compound, space group, system, functional, remark, result, observed
Bi2Sb2SeTe5, -, "I substituting for Te (next to 1 Bi and 2 Sb) in a sheet, 10% I", DFT-PBE, -, calculated maximum bandgap in the neighbourhood of the Fermi energy 0.603 eV; calculated HOMO-LUMO gap 0.000 eV, -
Al₂GaB₃N₃P₃, P31m, "(101̄0) facet, film thickness 4.8 Å", PBE0@PBE, -, calculated lowest direct bandgap 3.139 eV, -
ordered Si₀.₅Sn₀.₂₅Ge₀.₂₅, P4/mmm, "(110) facet, film thickness 13.6 Å", DFT-PBE, -, work function φ 4.4 eV, -
Al8Te2Se3S3, P3m1, -, PBE+D3(BJ), -, D_calc 3.378 g/cm³; ⟨d_NN⟩ 2.455 Å; unit-cell edge length a 3.749 Å; lattice constant c 32.49 Å; average bond length from Al to its 4 closest atoms 2.485 Å, -
In₂NAs, P3m1, "(112̄0) facet, film thickness 7.7 Å", PBE+D3(BJ), -, ionization potential (IP) 4.9 eV, -
CoRhAl, P3m1, -, DFT-PBEsol, -, magnetization M 0.3 μB/atom, -
chalcopyrite AgInSe₂, I4̄2d, "Inᵢ×, 32 atoms per supercell", DFT (r2SCAN), -, greatest distance moved by any host atom 1.782 Å, -
ordered InP₀.₅As₀.₅, R3m, "(112̄0) facet, film thickness 6.4 Å", PBE+D3(BJ), -, ionization potential (IP) 4.9 eV, -
Y6Sc4InGaN12, C2/m, -, rev-vdW-DF2, -, conduction-band effective mass 0.26 m₀, -
ordered In₀.₅GaAl₀.₅O₃, R3, "Cd(In), 1-in-4 replacement", DFT-PBEsol, -, M_tot per cell 0.999 μ_B; maximum local spin moment 0.101 μ_B, -
Pb2HfRuO6, P4/mmm, -, DFT (LDA), -, magnetization M 0.0 μB/atom, -
orthorhombic GeS, -, "isolated sheet, 1 monolayer", PBE0@PBE, -, calculated energy gap 3.0 eV, "GeS (Pnma): band gap = 1.6 eV (nanostructure, 60 layers, absorption edge)"
LiAsSe₂, Cc, "(010) facet, film thickness 10.8 Å", DFT-PBE, doubtful: it includes the strain energy of another functional's geometry, surface formation energy 0.1 J/m^2, -
rutile TiO₂, -, "(101) facet, film thickness 5.0 Å", DFT (LDA), -, electron affinity χ 4.9 eV, "TiO2 (rutile, P42/mnm): electron affinity = 3.9 eV (approximate)"
SrAg2Si2, I4/mmm, "neutral Ag-on-Si antisite, 25-atom cell", DFT-PBEsol, -, density of states within about 0.4 eV of the Fermi energy 0.334 states/eV per atom, -
BaFe₂S₄, I4/m, "(100) facet, film thickness 10.9 Å", DFT (LDA), doubtful, ⟨d_NN⟩ 2.232 Å; z_max − z_min of the slab's atomic positions 10.28 Å; minimum distance between any two atoms 2.075 Å, -
ordered Al₀.₂₅In₀.₇₅As, P4̄3m, -, DFT-PBEsol, -, volume per atom 27 Å^3/atom, -
ordered Li₂S₀.₅Se₀.₅, R3̄m, "(112̄0) facet, film thickness 10.4 Å", DFT-PBE, -, calculated lowest direct bandgap 3.153 eV, -
CaBeZnGe₂, P4/nmm, "(100) facet, film thickness 8.1 Å", DFT-PBE, -, density of states within about 0.2 eV of the Fermi energy 0.256 states/eV per atom, -
TaSnS₂Se₂, P2/m, "isolated sheet, N = 2 layers", DFT-PBEsol, -, density of states within about 0.2 eV of the Fermi energy 0.382 states/eV per atom, -
wurtzite Si₀.₅Ge₀.₅, P6₃mc, "(112̄0) facet, H-terminated 5.9 Å slab", rev-vdW-DF2, doubtful: it includes the strain energy of another functional's geometry, E_surf with the bulk solid and H₂ molecules as reference states 0.370 J/m^2, -
alpha-V₂O₅, Pmmn, "v(O)× (2-fold site), 28 atoms per supercell", DFT-PBEsol, -, average nearest-neighbor outward relaxation at the defect site -0.084 Å; greatest distance moved by any host atom 2.385 Å, -
ordered Ge₀.₅Si₀.₅O₂, P2₁/c, "(001) facet, film thickness 4.7 Å", SCAN, -, electron affinity χ 5.8 eV, -
NbP, P6₃/mmc, "O(P), x_O = 5.56%", DFT-PBEsol, -, unit-cell edge length a 3.253 Å; lattice constant c 6.686 Å; ⟨d⟩ from the doped site to its 6 NNs 2.479 Å; relative change in volume per atom -1.262 %, -